Simulation summary

When GeSiC [Ima2, No. 46] (P = 4.5 GPa) is calculated with r2SCAN, the volume per atom is 13.1 Å³ per atom.
When AgCuZn4 [C2/m] is calculated with HSE06 (remark: doubtful: it relaxed to a cell whose proportions differ from the given one's by over 8%), the volume per atom is 14.6 Å³ per atom.
When TiMo3Se6Te2 [Imm2, No. 44] (under biaxial strain of +2.25% in the (010) plane) is calculated with r2SCAN+D3(BJ), the volume per atom is 22.7 Å³ per atom.
When RhPdIn2 [P4/mmm] (started as P4/mmm (form 2)) is calculated with PET-OMat-S (machine-learned potential), the volume per atom is 17.5 Å³ per atom.
When Y5Se7 [C2/m, No. 12] is calculated with r2SCAN, the volume per atom is 26.0 Å³ per atom.
We ran r2SCAN+D3(BJ) on C7H7Cl2CuN7 [P-1, No. 2] and found that its volume per atom is 11.8 Å³ per atom. Measurements on it find a volume of 12.40 Å³/atom (173 K, diffraction).
We ran SevenNet-0 (machine-learned potential) on Cs2AuBi [Cmcm, No. 63] and found that its volume per atom is 45.1 Å³ per atom.
When La2Hf2O5Se2 [I4/mmm, No. 139] (under biaxial strain of -0.75% in the (001) plane) is calculated with PBEsol, the volume per atom is 17.9 Å³ per atom.
When SrBi2PbO6 [R3] is calculated with SevenNet-0 (machine-learned potential), the volume per atom is 17.0 Å³ per atom.
We ran BEEF-vdW on TiV3Pb2Ge2 [P3m1, No. 156] (remark: doubtful) and found that its volume per atom is 19.0 Å³ per atom.
We ran MACE-MPA-0 (machine-learned potential) on Pd2AgCu3 [P4/mmm, No. 123] and found that its volume per atom is 14.2 Å³ per atom.
We ran HSE06+D3 on La2Y2O4I3Br [I4mm, No. 107] and found that its volume per atom is 24.9 Å³ per atom.
When RbKNaSb [P-6m2, No. 187] is calculated with HSE06, the volume per atom is 39.8 Å³ per atom.
We ran MACE-MPA-0 (machine-learned potential) on Ba4Zr3Te10 [I4/mmm, No. 139] and found that its volume per atom is 37.0 Å³ per atom.
We ran r2SCAN on NiSe2 [C2/m, No. 12] and found that its volume per atom is 17.9 Å³ per atom. In the lab, NiSe2 (Pa-3) shows a volume of 17.67 Å³/atom (diffraction).
We ran HSE06+D3 on Sc2H2IBr3 [P3m1] and found that its volume per atom is 20.8 Å³ per atom.